{"compound": "orthorhombic NbCu₃Al", "space_group": "#63", "method": "r2SCAN", "volume per atom [Å³/atom]": 13.4}
{"compound": "V7Zn", "space_group": "I4/mmm", "method": "PBEsol", "volume per atom [Å³/atom]": 13.0}
{"compound": "Mo2O3", "space_group": "R-3c", "system": "+1% uniaxial strain along [11-20]", "method": "r2SCAN", "volume per atom [Å³/atom]": 10.5}
{"compound": "orthorhombic Mn₃SnN", "space_group": "#63", "method": "HISS", "remark": "doubtful: it relaxed to a cell whose proportions differ from the given one's by over 8%", "volume per atom [Å³/atom]": 16.6}
{"compound": "tetragonal Ta₂Co", "space_group": "#140", "system": "-3% uniaxial strain along [110]", "method": "PET-OMAD-S (machine-learned potential)", "volume per atom [Å³/atom]": 15.0, "experiment": "unstrained Ta2Co (I4/mcm): volume 15.49 Å³/atom (diffraction)"}
{"compound": "CsCl-type MnPd", "system": "-1% biaxial strain in the (111) plane", "method": "r2SCAN", "remark": "not the ground state", "volume per atom [Å³/atom]": 14.9, "experiment": "unstrained MnPd (Pm-3m): volume 15.63 Å³/atom (diffraction)"}
{"compound": "rhombohedral ScRhH₆", "space_group": "#166", "method": "PET-OMat-S (machine-learned potential)", "volume per atom [Å³/atom]": 7.4}
{"compound": "orthorhombic BiSbSTe₂", "space_group": "#44", "method": "PBEsol", "volume per atom [Å³/atom]": 28.8}
{"compound": "rhombohedral YCo₃", "space_group": "#166", "method": "r2SCAN", "volume per atom [Å³/atom]": 14.6, "experiment": "volume 14.77 Å³/atom (diffraction)"}
{"compound": "tetragonal Fe₄Pt₅Ni", "space_group": "#123", "system": "at 3 GPa", "method": "PBEsol", "volume per atom [Å³/atom]": 13.1}
{"compound": "rhombohedral ZnMn₂SnO₆", "space_group": "#146", "system": "spins alternating (0001) planes", "method": "PBEsol", "volume per atom [Å³/atom]": 10.5}
{"compound": "monoclinic Sr₂RuAgZn₆", "space_group": "#12", "method": "PBEsol", "volume per atom [Å³/atom]": 21.6}
{"compound": "Cd3Be2Se4Te", "space_group": "Imm2", "method": "r²SCAN+D3(BJ)-ATM+SOC", "volume per atom [Å³/atom]": 24.1}
{"compound": "tetragonal Pb₄GeSe₅", "space_group": "#79", "method": "PBEsol", "volume per atom [Å³/atom]": 27.2}
{"compound": "monoclinic C₆H₈N₂O₄S", "space_group": "#11", "method": "rVV10", "volume per atom [Å³/atom]": 10.2}
{"compound": "monoclinic BaAl₂ZrO₆", "space_group": "#14", "method": "r2SCAN", "volume per atom [Å³/atom]": 13.7}